Calculated properties

formula & space group & functional & volume [Å³/atom] & experiment \\
\hline
Cs₅HBr₄ & I4/mmm & r2SCAN & 47 & - \\
CdVO₃ & Pnma & r2SCAN+D3(BJ) & 13 & volume 13.39 Å³/atom (diffraction) \\
Mn₂Ge & I4/mmm & PET-OMat-S (machine-learned potential) & 14 & - \\
BaCdO2 & Pnma & SevenNet-l3i5 (machine-learned potential) & 18 & volume 16.86 Å³/atom (diffraction) \\
Ta2AsP & Cm & PET-MAD-S 1.6 (machine-learned potential) & 16 & - \\
ZnAl₂Se₂S₂ & P4̄2m & SevenNet-l3i5 (machine-learned potential) & 23 & - \\
Lu₂Sc₄Al₂N & I4/mmm & HSE06 & 21 & - \\
Ag₃TeSe₃Br & R3m & r2SCAN & 29 & - \\
Sc2In3N5 & R3m & PBEsol & 15 & - \\
In₄GaAs₅ & I4̄ & MACE-MPA-0 (machine-learned potential) & 28 & - \\
FeCo₃Pd₃ & Imm2 & EAM (force field) & 13 & - \\
MgIrGe & P6̄2m & r2SCAN & 16 & - \\
CoPd & P2₁/m & EAM (force field) & 13 & - \\
ThNF (thorium nitride fluoride) & R3̄m & r2SCAN & 16 & - \\
AgCuAl₃ & I4mm & r2SCAN & 15 & - \\
Ti6CuGa2 & P-62m & PBEsol & 16 & - \\
Y₄In₂O₉ & Cm & r2SCAN & 13 & - \\
CsRbK₂Lu₄P₄O₂ & Amm2 & HSE06 & 26 & - \\
D1a MoNi₄ & - & HSE06 & 11 & volume 11.66 Å³/atom (diffraction) \\
La₄CSe₃ & P2/c & PBEsol & 26 & - \\
CsO3 & P21/c & PBEsol & 20 & - \\
OsGe & P2₁3 & PBEsol & 15 & - \\
Pb3CdS2Se2 & R-3m & r2SCAN+rVV10 & 26 & - \\
Mg₃Y₃Rh₂Zn & P6̄2m & PBEsol & 21 & - \\